formula & symmetry & method & remark & calculated bandgap energy [eV] & measured \\
\hline
Ga2 Lu3 O18 Sc1 Sr9 & P-3c1 & HSE & - & 5.03 & - \\
As1 Cu3 Se3 W1 & R3m & HSE & - & 1.51 & - \\
O9 P6 W1 & P6₃/mmc & HSE & - & 2.93 & - \\
Cd1 Cl1 H1 Se4 Zn3 & P2₁/m & HSE06+D3 & - & 2.61 & - \\
magnesium zinc oxide Mg₄Zn₃O₇ & I4/mmm & HSE & - & 3.86 & - \\
lithium strontium silver telluride Li₃Sr₂AgTe₄ & P-3m1 & HSE & - & 2.62 & - \\
Ag5 Cs10 Mn1 Ta4 Te20 & Fddd & HSE & - & 0.71 & - \\
Ti8Ga2C4Bi3 & R3m & r²SCAN & - & 0.00 & - \\
Cd1 P6 Si42 Zn6 & P-31m & HSE & - & 0.87 & - \\
potassium barium rhenium oxide KBa₂ReO₆ & P2₁/c & HSE & - & 3.51 & - \\
Ca7MgMn15BeP16 & P1 & HSE & - & 1.26 & - \\
V12O13 & P-1 & HSE & - & 1.19 & - \\
As3 Sb1 Se6 & P2₁/m & DD-r2SCANH with spin-orbit coupling & - & 0.85 & - \\
Cl1 O5 Y1 Zr2 & P-3m1 & HSE & - & 5.27 & - \\
zirconium silicide Zr₃Si₂ & P4/mbm & r²SCAN & - & 0.00 & - \\
molybdenum dinitride (MoN₂) & R-3m & r2SCAN+rVV10 & - & 0.00 & - \\
gallium phosphide (GaP) & - & HSE & - & 2.25 & band gap 2.2 eV (surface-barrier photoresponse) \\
As2P9 & C2/c & HSE & - & 1.93 & - \\
strontium yttrium copper fluoride Sr₃Y₈CuF₃₂ & P1 & r2SCAN0 & - & 6.67 & - \\
gallium vanadate (GaVO₄) & C2/m & HSE & - & 3.55 & - \\
DySe2 & P4/nmm & r²SCAN & 4f levels left out & 0.00 & - \\
Al12 Ba7 K1 Na1 O24 Te1 & Pm & DD-r2SCANH with spin-orbit coupling & - & 1.96 & - \\
yttrium scandium niobium oxide Y₂ScNbO₇ & Imma & r²SCAN & - & 3.01 & - \\
Mg4 Se3 Te1 & I-42m & HSE & - & 3.30 & - \\
magnesium scandium aluminum oxide Mg₂ScAlO₅ & Cmcm & HSE & - & 5.65 & - \\
Ag7 S2 Se2 & Cm & r²SCAN & - & 0.00 & - \\
Ge1 P4 Si1 Zn2 & I-4 & HSE & - & 1.87 & - \\
Ga3AsTe2Se & Pmm2 & r2SCAN+rVV10 & - & 0.71 & - \\
Si12O23 & C2 & HSE & - & 5.74 & - \\
TaSe2Br2 & C2/m & r2SCAN+D4 & - & 0.89 & - \\
strontium zirconium titanium oxide SrZrTiO₅ & C2/c & HSE & - & 5.32 & - \\
Ag16 Cd8 Ru1 S8 Se24 Si7 & Cm & HSEsol & - & 1.16 & - \\